[r2SCAN+rVV10] orthorhombic Tb3As2S [Immm]: modulus of rigidity (G) = 62 GPa, elastic modulus = 151 GPa
[DFT-r2SCAN] rhombohedral UHf4N5 [R-3m]: modulus of rigidity (G) = 159 GPa, elastic modulus = 395 GPa
[DFT-r2SCAN] orthorhombic Sr2Sn [Pnma]: modulus of rigidity (G) = 16 GPa, elastic modulus = 40 GPa
[r2SCAN+rVV10] rhombohedral ordered GeTe0.25Se0.75 [R3m]: modulus of rigidity (G) = 23 GPa, elastic modulus = 58 GPa
[r2SCAN+rVV10] Ba3OTe [Pm-3m]: modulus of rigidity (G) = 23 GPa, elastic modulus = 58 GPa
[DFT-r2SCAN] beta-Y2Si2O7 [C2/m]: modulus of rigidity (G) = 62 GPa, elastic modulus = 164 GPa; vs measured: shear modulus = 65 GPa, Young's modulus = 170 GPa
[r2SCAN+U] Al4Cr2O9 [P-3c1]: modulus of rigidity (G) = 153 GPa, elastic modulus = 380 GPa
[DFT-r2SCAN] Ti2Ga3Al [Cmmm]: modulus of rigidity (G) = 78 GPa, elastic modulus = 192 GPa
[DFT-r2SCAN] LaRhGa6 [P4/mmm]: modulus of rigidity (G) = 40 GPa, elastic modulus = 106 GPa
[DFT-r2SCAN] CuIn3Se5 [C2221]: modulus of rigidity (G) = 19 GPa, elastic modulus = 48 GPa
[DFT-r2SCAN] Ti3PN [Cmcm]: modulus of rigidity (G) = 124 GPa, elastic modulus = 310 GPa
[DFT-r2SCAN] orthorhombic lithium metasilicate [Cmc21]: modulus of rigidity (G) = 55 GPa, elastic modulus = 135 GPa
[r2SCAN+U] triclinic CaNb4VO12 [P1]: modulus of rigidity (G) = 56 GPa, elastic modulus = 144 GPa
[r2SCAN+rVV10] monoclinic lithium trivanadate [P21/m]: modulus of rigidity (G) = 44 GPa, elastic modulus = 109 GPa
[DFT-r2SCAN] Ti2Tc3 [I4/mmm]: modulus of rigidity (G) = 114 GPa, elastic modulus = 293 GPa
[DFT-r2SCAN] Ti3ON [Imm2]: modulus of rigidity (G) = 91 GPa, elastic modulus = 238 GPa
[DFT-r2SCAN] Ta3Al [Cmcm]: modulus of rigidity (G) = 82 GPa, elastic modulus = 216 GPa
[DFT-r2SCAN] high-temperature hexagonal barium aluminate: modulus of rigidity (G) = 40 GPa, elastic modulus = 105 GPa
[r2SCAN+U] NaMnSi2O6 [C2/c]: modulus of rigidity (G) = 70 GPa, elastic modulus = 177 GPa
[DFT-r2SCAN] Lu2PdSi3 [Pmm2]: modulus of rigidity (G) = 60 GPa, elastic modulus = 153 GPa
[DFT-r2SCAN] Ho2Ga3Si [Pmm2]: modulus of rigidity (G) = 68 GPa, elastic modulus = 163 GPa
[r2SCAN+rVV10] cubic La3SnC [Pm-3m]: modulus of rigidity (G) = 45 GPa, elastic modulus = 110 GPa
[DFT-r2SCAN] monoclinic Ni2ZnB [C2/m]: modulus of rigidity (G) = 75 GPa, elastic modulus = 199 GPa
[DFT-r2SCAN] cubic Pd6Ag2S [Fm-3m]: modulus of rigidity (G) = 23 GPa, elastic modulus = 66 GPa
[DFT-r2SCAN] C14 VBe2 [P63/mmc]: modulus of rigidity (G) = 135 GPa, elastic modulus = 314 GPa
[r2SCAN+rVV10] paraelectric tin thiohypodiphosphate: modulus of rigidity (G) = 15 GPa, elastic modulus = 39 GPa
[DFT-r2SCAN] triclinic Sr2Ga2TaSbO10 [P-1]: modulus of rigidity (G) = 54 GPa, elastic modulus = 140 GPa
[r2SCAN+rVV10] rhombohedral Rh2Cu3 [R-3m]: modulus of rigidity (G) = 92 GPa, elastic modulus = 241 GPa
[DFT-PBEsol] Cr3B4 [Immm]: modulus of rigidity (G) = 223 GPa, elastic modulus = 543 GPa
[DFT-r2SCAN] Ag3Al5 [R3m]: modulus of rigidity (G) = 42 GPa, elastic modulus = 111 GPa
[r2SCAN+U] monoclinic Cu2CoSiO5 [P21]: modulus of rigidity (G) = 40 GPa, elastic modulus = 109 GPa
[DFT-r2SCAN] Ga5As3Te3 [Pmm2]: modulus of rigidity (G) = 32 GPa, elastic modulus = 78 GPa